Calculated properties

| compound | space group | case | theory | result | measured |
|---|---|---|---|---|---|
| LaCuSb2 | P4/nmm, No. 129 | - | isotropic Eliashberg theory in PBEsol | superconducting T_c within the isotropic approximation to Eliashberg theory 0.2 K | superconducting temperature 1 K (by resistivity, magnetisation and heat capacity, on a single crystal) |
| PdAl2 | Fm-3m | - | isotropic Eliashberg theory in r²SCAN | superconducting T_c within the isotropic approximation to Eliashberg theory 0.4 K | - |
| Hf4GaC2 | P63/mmc, No. 194 | - | isotropic Eliashberg theory in r²SCAN | superconducting T_c within the isotropic approximation to Eliashberg theory 0.0 K | - |
| Hf2TcAl | P4/mmm, No. 123 | - | isotropic Eliashberg theory in r²SCAN | superconducting T_c within the isotropic approximation to Eliashberg theory 0.0 K | - |
| ThCu2In | Fm-3m | - | isotropic Eliashberg theory in r²SCAN | superconducting T_c within the isotropic approximation to Eliashberg theory 0.8 K | - |
| CaSmGa2Al2 | Imm2 | - | isotropic Eliashberg theory in r²SCAN | superconducting T_c within the isotropic approximation to Eliashberg theory 1.7 K | - |
| LiPt7 | Fm-3m | - | isotropic Eliashberg theory in r²SCAN | superconducting T_c within the isotropic approximation to Eliashberg theory 0.7 K | - |
| KAgCd | Imma | - | isotropic Eliashberg theory in PBEsol | superconducting T_c within the isotropic approximation to Eliashberg theory 0.0 K | - |
| CaNi4In6 | P-6m2, No. 187 | spin-orbit: if heavy | isotropic Eliashberg theory in r²SCAN | superconducting T_c within the isotropic approximation to Eliashberg theory 0.0 K | - |
| In2S | P-3m1, No. 164 | - | isotropic Eliashberg theory in PBEsol | superconducting T_c within the isotropic approximation to Eliashberg theory 5.3 K | - |
| ZrTiN2 | P4/mmm, No. 123 | - | isotropic Eliashberg theory in r²SCAN | superconducting T_c within the isotropic approximation to Eliashberg theory 17.0 K | - |
| NbV2C2 | R-3m, No. 166 | - | isotropic Eliashberg theory in r²SCAN | superconducting T_c within the isotropic approximation to Eliashberg theory 0.5 K | - |
| Sc3As2Se | Immm | - | isotropic Eliashberg theory in r²SCAN | superconducting T_c within the isotropic approximation to Eliashberg theory 0.0 K | - |
| Ta3Ru4Cu | Im-3m, No. 229 | spin-orbit: if heavy | Eliashberg theory (on r²SCAN's linear response, with PBEsol's spin-orbit correction) | superconducting T_c within the isotropic approximation to Eliashberg theory 0.0 K; T_c (anisotropic Eliashberg, r2SCAN, any SOC correction included) 0.2 K; electron-phonon coupling constant λ 0.24; Allen-Dynes logarithmic average frequency ω_ln (r2SCAN, any SOC correction included) 17.5 meV; r2SCAN electronic specific heat coefficient γ, including any spin-orbit correction 9.05 mJ/(mol K²); electron–phonon coupling constant times mean square phonon energy (r2SCAN, including any spin–orbit correction) 89 meV² | - |
| Y6Ag2In | Immm, No. 71 | - | isotropic Eliashberg theory in r²SCAN | superconducting T_c within the isotropic approximation to Eliashberg theory 0.7 K | - |
| Zr2TaC3 | C2/m, No. 12 | - | isotropic Eliashberg theory in r²SCAN | superconducting T_c within the isotropic approximation to Eliashberg theory 1.9 K | - |